DFT results

K2Mg2SbP [P4mm], superlattice with a 1 + 1 repeat | PET-OMAD-S (machine-learned potential) | Voigt–Reuss–Hill shear modulus 16.89 GPa | VRH-averaged elastic modulus E 41.35 GPa | ω_max(Γ) of the simulation cell 297.3 1/cm | VRH Poisson's ratio 0.224 | aggregate compressional wave velocity V_P 4.130 km s⁻¹ | polycrystalline shear wave velocity 2.462 km s⁻¹
chalcopyrite MgSnP2 | PET-OMAD-S (machine-learned potential) | Voigt–Reuss–Hill shear modulus 25.72 GPa | VRH-averaged elastic modulus E 67.24 GPa | elastic stiffness constant C11 79.82 GPa | elastic stiffness constant C12 45.90 GPa | elastic stiffness constant C13 48.21 GPa | elastic stiffness constant C33 79.01 GPa
K2ScSbTe4 [P2/m] | SevenNet-0+D3(BJ) (machine-learned potential) | Voigt–Reuss–Hill shear modulus 12.41 GPa | VRH-averaged elastic modulus E 32.81 GPa | VRH Poisson's ratio 0.322 | aggregate compressional wave velocity V_P 3.155 km s⁻¹ | polycrystalline shear wave velocity 1.617 km s⁻¹ | elastic Debye temperature θ_D 168.1 K
Ga3Al2BAs6 [P3m1] | GFN1-xTB (tight binding) | Voigt–Reuss–Hill shear modulus 30.24 GPa | VRH-averaged elastic modulus E 79.38 GPa | elastic stiffness constant C11 111.9 GPa | elastic stiffness constant C12 54.61 GPa | elastic stiffness constant C13 41.25 GPa | elastic stiffness constant C33 137.7 GPa
RbLiHgTe2 [I-4m2] | PET-OMAD-S (machine-learned potential) | Voigt–Reuss–Hill shear modulus 9.22 GPa | VRH-averaged elastic modulus E 23.97 GPa | elastic stiffness constant C11 43.01 GPa | elastic stiffness constant C12 7.95 GPa | elastic stiffness constant C13 12.39 GPa | elastic stiffness constant C33 29.65 GPa
ilmenite-type MgGeO3 [R-3] | PET-OMAD-S (machine-learned potential) | Voigt–Reuss–Hill shear modulus 94.97 GPa | VRH-averaged elastic modulus E 241.0 GPa | elastic stiffness constant C11 347.6 GPa | elastic stiffness constant C12 134.3 GPa | elastic stiffness constant C13 87.22 GPa | elastic stiffness constant C33 272.6 GPa
BaGa2Te4 [P4/nbm] | HISS | Voigt–Reuss–Hill shear modulus 14.02 GPa | VRH-averaged elastic modulus E 35.15 GPa | elastic stiffness constant C11 37.37 GPa | elastic stiffness constant C12 14.92 GPa | elastic stiffness constant C13 12.79 GPa | elastic stiffness constant C33 62.01 GPa
BaCuZn2Ga [Imm2] | MACE-MPA-0 (machine-learned potential) | Voigt–Reuss–Hill shear modulus 12.85 GPa | VRH-averaged elastic modulus E 34.86 GPa | VRH Poisson's ratio 0.356 | aggregate compressional wave velocity V_P 3.078 km s⁻¹ | polycrystalline shear wave velocity 1.454 km s⁻¹ | elastic Debye temperature θ_D 174.1 K
antifluorite Mg2Ge [Fm-3m] | PBEsol | Voigt–Reuss–Hill shear modulus 43.17 GPa | VRH-averaged elastic modulus E 102.0 GPa | elastic stiffness constant C11 112.7 GPa | elastic stiffness constant C12 23.56 GPa | elastic stiffness constant C44 42.26 GPa | VRH Poisson's ratio 0.181 [lab value: shear modulus = 46.9 GPa (single crystal, isotropic average of measured single-crystal elastic constants), C11 = 117.9 GPa, C12 = 23 GPa (sound velocities), C44 = 47 GPa (single crystal, 298 K, adiabatic)]
HfZr2Al [I4/mmm] | PET-MAD-S 1.6 (machine-learned potential) | Voigt–Reuss–Hill shear modulus 38.40 GPa | VRH-averaged elastic modulus E 101.4 GPa | elastic stiffness constant C11 122.7 GPa | elastic stiffness constant C12 93.66 GPa | elastic stiffness constant C13 65.53 GPa | elastic stiffness constant C33 148.3 GPa
In6As5Sb [P-4m2] | PBEsol | Voigt–Reuss–Hill shear modulus 24.78 GPa | VRH-averaged elastic modulus E 64.33 GPa | elastic stiffness constant C11 90.83 GPa | elastic stiffness constant C12 26.73 GPa | elastic stiffness constant C13 42.11 GPa | elastic stiffness constant C33 74.36 GPa
SrAg2PbCl6 [R-3] | PET-OMat-S (machine-learned potential) | Voigt–Reuss–Hill shear modulus 5.37 GPa | VRH-averaged elastic modulus E 15.03 GPa | elastic stiffness constant C11 32.52 GPa | elastic stiffness constant C12 19.21 GPa | elastic stiffness constant C13 21.08 GPa | elastic stiffness constant C33 39.60 GPa
Mo2Co3Cu [P-6m2] | EAM (force field) | Voigt–Reuss–Hill shear modulus 15.23 GPa | VRH-averaged elastic modulus E 44.00 GPa | elastic stiffness constant C11 151.5 GPa | elastic stiffness constant C12 150.8 GPa | elastic stiffness constant C13 84.12 GPa | elastic stiffness constant C33 251.1 GPa
SnCoGe [F-43m] | PET-OMAD-S (machine-learned potential) | Voigt–Reuss–Hill shear modulus 37.87 GPa | VRH-averaged elastic modulus E 102.4 GPa | elastic stiffness constant C11 187.6 GPa | elastic stiffness constant C12 79.24 GPa | elastic stiffness constant C44 29.70 GPa | VRH Poisson's ratio 0.352
Hg2Zn2S3Se [P3m1] | PET-OMat-S (machine-learned potential) | Voigt–Reuss–Hill shear modulus 19.34 GPa | VRH-averaged elastic modulus E 51.79 GPa | elastic stiffness constant C11 75.18 GPa | elastic stiffness constant C12 39.45 GPa | elastic stiffness constant C13 36.79 GPa | elastic stiffness constant C33 111.7 GPa
YGaTe2 [Amm2] | PET-MAD-S 1.6 (machine-learned potential) | Voigt–Reuss–Hill shear modulus 28.90 GPa | VRH-averaged elastic modulus E 72.35 GPa | VRH Poisson's ratio 0.252 | aggregate compressional wave velocity V_P 3.722 km s⁻¹ | polycrystalline shear wave velocity 2.144 km s⁻¹ | elastic Debye temperature θ_D 235.3 K
MgAgCu2 [I4/mmm] | EAM (force field) | Voigt–Reuss–Hill shear modulus 28.14 GPa | VRH-averaged elastic modulus E 77.54 GPa | elastic stiffness constant C11 129.2 GPa | elastic stiffness constant C12 91.65 GPa | elastic stiffness constant C13 98.85 GPa | elastic stiffness constant C33 115.5 GPa
MgP2 [Pna21] | PET-OMat-S+D3(BJ) (machine-learned potential) | Voigt–Reuss–Hill shear modulus 24.08 GPa | VRH-averaged elastic modulus E 63.36 GPa | VRH Poisson's ratio 0.316 | aggregate compressional wave velocity V_P 6.489 km s⁻¹ | polycrystalline shear wave velocity 3.369 km s⁻¹ | elastic Debye temperature θ_D 397.6 K
GaPbIO6 [P312] | MACE-MPA-0 (machine-learned potential) | Voigt–Reuss–Hill shear modulus 40.72 GPa | VRH-averaged elastic modulus E 104.9 GPa | elastic stiffness constant C11 180.3 GPa | elastic stiffness constant C12 85.69 GPa | elastic stiffness constant C13 40.88 GPa | elastic stiffness constant C33 99.11 GPa
KMgAuSe2 [P2/c] | PET-OMat-S+D3(BJ) (machine-learned potential) | Voigt–Reuss–Hill shear modulus 9.11 GPa | VRH-averaged elastic modulus E 24.46 GPa | VRH Poisson's ratio 0.343 | aggregate compressional wave velocity V_P 2.692 km s⁻¹ | polycrystalline shear wave velocity 1.316 km s⁻¹ | elastic Debye temperature θ_D 147.8 K
Ni2Cu3Al2 [C2/m] | MACE-MPA-0 (machine-learned potential) | Voigt–Reuss–Hill shear modulus 52.68 GPa | VRH-averaged elastic modulus E 140.7 GPa | ω_max(Γ) of the simulation cell 336.6 1/cm | VRH Poisson's ratio 0.336 | aggregate compressional wave velocity V_P 5.463 km s⁻¹ | polycrystalline shear wave velocity 2.718 km s⁻¹
Ba2PbSrO4 [Cmmm] | PBEsol | Voigt–Reuss–Hill shear modulus 42.23 GPa | VRH-averaged elastic modulus E 108.9 GPa | ω_max(Γ) of the simulation cell 419.7 1/cm | VRH Poisson's ratio 0.289 | aggregate compressional wave velocity V_P 4.523 km s⁻¹ | polycrystalline shear wave velocity 2.465 km s⁻¹
NaAlSiO4 [I-4] | PET-MAD-S 1.6 (machine-learned potential) | Voigt–Reuss–Hill shear modulus 36.49 GPa | VRH-averaged elastic modulus E 90.48 GPa | elastic stiffness constant C11 114.1 GPa | elastic stiffness constant C12 19.16 GPa | elastic stiffness constant C13 42.00 GPa | elastic stiffness constant C33 87.14 GPa [lab value: NaAlSiO4 (nepheline, P63): shear modulus = 31.2 GPa (natural mineral, Vishnevya Mts), Young's modulus = 77.4 GPa (natural mineral, Vishnevya Mts)]
ZrAuGe2 [P4/mmm] | PET-OMAD-S (machine-learned potential) | Voigt–Reuss–Hill shear modulus 31.12 GPa | VRH-averaged elastic modulus E 85.97 GPa | elastic stiffness constant C11 144.2 GPa | elastic stiffness constant C12 130.9 GPa | elastic stiffness constant C13 90.13 GPa | elastic stiffness constant C33 174.2 GPa
Cs3RbN6Cl2 [P4] | PBEsol | Voigt–Reuss–Hill shear modulus 7.72 GPa | VRH-averaged elastic modulus E 20.19 GPa | elastic stiffness constant C11 28.86 GPa | elastic stiffness constant C12 14.38 GPa | elastic stiffness constant C13 9.31 GPa
CsTlHfF6 [P312] | PBEsol | Voigt–Reuss–Hill shear modulus 5.36 GPa | VRH-averaged elastic modulus E 14.42 GPa | elastic stiffness constant C11 33.58 GPa | elastic stiffness constant C12 25.03 GPa | elastic stiffness constant C13 10.02 GPa
La2CuSiAl6 [P4mm] | PBEsol | Voigt–Reuss–Hill shear modulus 38.43 GPa | VRH-averaged elastic modulus E 99.99 GPa | elastic stiffness constant C11 122.9 GPa | elastic stiffness constant C12 51.99 GPa | elastic stiffness constant C13 72.68 GPa | elastic stiffness constant C33 114.8 GPa
Ga5NAs4 [R3m] | PET-OMAD-S (machine-learned potential) | Voigt–Reuss–Hill shear modulus 33.48 GPa | VRH-averaged elastic modulus E 87.30 GPa | elastic stiffness constant C11 116.2 GPa | elastic stiffness constant C12 61.52 GPa | elastic stiffness constant C13 38.97 GPa | elastic stiffness constant C33 157.2 GPa
Ir6Cd3AlGa2 [Cmmm] | PET-OMat-S (machine-learned potential) | Voigt–Reuss–Hill shear modulus 79.80 GPa | VRH-averaged elastic modulus E 208.8 GPa | ω_max(Γ) of the simulation cell 322.9 1/cm | mixing enthalpy with respect to P4/mmm Ir2CdAl and P4/mmm Ir2CdGa 0.719 meV/atom | VRH Poisson's ratio 0.308 | aggregate compressional wave velocity V_P 4.424 km s⁻¹
NaAsS2 [R-3m] | PET-OMat-S (machine-learned potential) | Voigt–Reuss–Hill shear modulus 30.27 GPa | VRH-averaged elastic modulus E 75.49 GPa | elastic stiffness constant C11 104.3 GPa | elastic stiffness constant C12 27.42 GPa | elastic stiffness constant C13 26.74 GPa | elastic stiffness constant C33 80.31 GPa
Ag2CdSnS2Se2 [C2] | PBEsol | Voigt–Reuss–Hill shear modulus 14.52 GPa | VRH-averaged elastic modulus E 40.15 GPa | VRH Poisson's ratio 0.382 | aggregate compressional wave velocity V_P 3.729 km s⁻¹ | polycrystalline shear wave velocity 1.629 km s⁻¹ | elastic Debye temperature θ_D 186.4 K
RuAl [P4/mmm] | PET-OMAD-S (machine-learned potential) | Voigt–Reuss–Hill shear modulus 98.77 GPa | VRH-averaged elastic modulus E 255.2 GPa | ω_max(Γ) of the simulation cell 354.9 1/cm | VRH Poisson's ratio 0.292 | aggregate compressional wave velocity V_P 6.451 km s⁻¹ | polycrystalline shear wave velocity 3.496 km s⁻¹ [lab value: RuAl (Pm-3m): shear modulus = 106 GPa (polycrystal, experimental column of Table 8), Poisson's ratio = 0.28 (polycrystal, experimental column of Table 8); RuAl (B2, Pm-3m): Young's modulus = 267 GPa]